[PBEsol] Al3N2As (I-4m2): density ρ = 3.713 g/cm^3, mean NN distance = 2.019 angstrom, lattice parameter a = 3.403 angstrom, lattice constant c = 14.20 angstrom, average nearest-neighbor distance at the 4-coordinate N site = 1.953 angstrom
[PBEsol] tetragonal Zr2Mo2CN (I-4m2, no. 119): density ρ = 7.869 g/cm^3, mean NN distance = 2.087 angstrom, lattice parameter a = 4.438 angstrom, lattice constant c = 8.581 angstrom, average nearest-neighbor distance at the 3-coordinate Zr site = 2.195 angstrom
[PBEsol] cubic LiAg7 (Fm-3m, no. 225): density ρ = 9.646 g/cm^3, mean NN distance = 2.852 angstrom, lattice parameter a = 8.066 angstrom, average nearest-neighbor distance at the 12-coordinate Ag site = 2.852 angstrom
[PBEsol] tetragonal InGaP2 (P4/mmm, no. 123): density ρ = 5.502 g/cm^3, mean NN distance = 2.647 angstrom, lattice parameter a = 3.749 angstrom, lattice constant c = 5.294 angstrom, average nearest-neighbor distance at the 6-coordinate P site = 2.649 angstrom
[PBEsol] osbornite (TiN), ε_biax = -0.5% in the (110) plane: density ρ = 5.569 g/cm^3, mean NN distance = 2.091 angstrom, shortest Ti–neighbor distance in the first coordination shell = 2.091 angstrom, longest center-to-vertex distance in the Ti coordination polyhedron = 2.100 angstrom, out-of-plane strain ε_⊥ for the (110) orientation = 0.323 %; vs observed: unstrained TiN (cubic, Fm-3m): density = 5.4 g/cm³ (293 K)
[PBEsol] cubic Li8TeO3 (Pm-3m, no. 221): density ρ = 2.795 g/cm^3, mean NN distance = 2.195 angstrom, lattice parameter a = 5.159 angstrom, average distance from O to its 8 nearest neighbors = 2.173 angstrom, average distance from Te to its 8 nearest neighbors = 2.444 angstrom
[PBEsol] LiNbO3-type LiOsO3: density ρ = 8.365 g/cm^3, mean NN distance = 1.927 angstrom, lattice parameter a = 5.045 angstrom, lattice constant c = 13.25 angstrom, average nearest-neighbor distance at the 6-coordinate Os site = 1.946 angstrom; vs observed: a = 5.046, c = 13.239 Å (10 K, neutron powder diffraction)
[PBEsol] cubic Sc4SeS3 (Pm-3m, no. 221): density ρ = 4.167 g/cm^3, mean NN distance = 2.605 angstrom, lattice parameter a = 5.210 angstrom, average distance from S to its 6 nearest neighbors = 2.605 angstrom, average distance from Se to its 6 nearest neighbors = 2.605 angstrom
[PBEsol] rock-salt CsBr: density ρ = 3.807 g/cm^3, mean NN distance = 3.594 angstrom, lattice parameter a = 7.187 angstrom, average nearest-neighbor distance at the 6-coordinate Br site = 3.594 angstrom; vs observed: a = 7.23 Å (β, rock-salt); CsBr (CsCl type, Pm-3m): density = 4.44 g/cm³ (293 K)
[PBEsol] fluorite-type HgF2: density ρ = 9.281 g/cm^3, mean NN distance = 2.402 angstrom, lattice parameter a = 5.548 angstrom, average nearest-neighbor distance at the 8-coordinate Hg site = 2.402 angstrom; vs observed: a = 5.537 Å
[PBEsol] HfSiC2 (P-4m2): density ρ = 7.351 g/cm^3, mean NN distance = 1.994 angstrom, lattice parameter a = 3.292 angstrom, lattice constant c = 4.806 angstrom, average nearest-neighbor distance at the 4-coordinate Hf site = 2.139 angstrom
[PBEsol] tetragonal HfVGe2 (P4/mmm, no. 123) (remark: not the ground state): density ρ = 8.876 g/cm^3, mean NN distance = 2.591 angstrom, lattice parameter a = 3.678 angstrom, lattice constant c = 5.181 angstrom, average nearest-neighbor distance at the 6-coordinate Ge site = 2.597 angstrom